CaMg3Ni2H8 (space group No. 15) by r2SCAN => ΔHf -0.3 eV/atom
Ba24ThZr2RuO32 (space group No. 123) by r2SCAN => ΔHf -2.9 eV/atom
Cs2LiAlAs2 (space group No. 115) by optB86b-vdW => ΔHf -0.7 eV/atom
SrLaCoRuSi2 (space group No. 115) by r2SCAN => ΔHf -0.6 eV/atom
ScTiP2 (space group No. 166) by r²SCAN+rVV10 => ΔHf -1.5 eV/atom
Ti2Mo2GeC3 (space group No. 194) by r2SCAN => ΔHf -0.6 eV/atom
Mo3O8 (space group No. 11) by r²SCAN+U => ΔHf -1.9 eV/atom
CaPtBi (space group No. 216) by r²SCAN+rVV10 => ΔHf -0.8 eV/atom
GdSc22CrTe12Se24 (space group No. 6) by r²SCAN+rVV10 => ΔHf -1.7 eV/atom
Na2Si2O5 (space group I-4) by r2SCAN => ΔHf -2.7 eV/atom [lab value: Na2Si2O5 (SOL-A): formation enthalpy -590.36 kcal/mol (298 K)]
La3NiBi (space group No. 62) by r2SCAN => ΔHf -0.6 eV/atom
Sc6Al4B9 (space group No. 164) by r2SCAN => ΔHf -0.7 eV/atom
NaBa2CoN3 (space group No. 11) by r2SCAN => ΔHf -0.4 eV/atom
WN2 (tungsten dinitride) (space group No. 227) by r2SCAN => ΔHf -0.3 eV/atom
ScZr5N8 (space group No. 12) by r2SCAN => ΔHf -1.7 eV/atom
Rb2Cr4O7 (space group No. 11) by r2SCAN => ΔHf -2.2 eV/atom
Ba3Sr2(BO3)3Br (space group No. 20) by r²SCAN+rVV10 => ΔHf -3.1 eV/atom
Ta2VTe2 (space group I4/mmm) by r²SCAN+rVV10 => ΔHf -0.3 eV/atom
10H-SiC (space group P3m1) by r²SCAN+rVV10 => ΔHf -0.3 eV/atom [lab value: SiC (F-43m): formation enthalpy -73.1 kJ/mol (give or take 0.033, at 298 K)]
Ba4GeTe2 (space group No. 122) by r²SCAN+rVV10 => ΔHf -1.5 eV/atom
HeBa4Sc4O10 (space group No. 123) by r2SCAN => ΔHf -3.2 eV/atom
Ca3V12O29(BO3) (space group No. 1) by HSE06 => ΔHf -2.6 eV/atom
zinc-blende Ge0.5Si0.5 by r²SCAN+rVV10 => ΔHf 0.0 eV/atom
Li2CuZn (space group No. 225) by r2SCAN => ΔHf 0.0 eV/atom
ScTaC2 (space group No. 227) by r2SCAN => ΔHf -0.8 eV/atom
Li6Ca2Rh6As7 (space group No. 174) by r²SCAN+rVV10 => ΔHf -0.8 eV/atom
Ba8O7(O2) (space group No. 166) by r2SCAN => ΔHf -2.6 eV/atom
NaF (space group P63/mmc) by r²SCAN+rVV10 => ΔHf -3.0 eV/atom [lab value: NaF (NaCl type, Fm-3m): formation enthalpy -136 kcal/mol (298 K)]
Li3MgZnAl7Sb4Te8 (space group No. 1) by r²SCAN+rVV10 => ΔHf -0.6 eV/atom
Li2SnTe2 (space group No. 62) by r²SCAN+rVV10 => ΔHf -0.8 eV/atom
Ti4C3Sb (space group No. 194) by r2SCAN => ΔHf -0.9 eV/atom
ordered Ge0.25Si0.75O2 (space group No. 81) by r2SCAN => ΔHf -2.7 eV/atom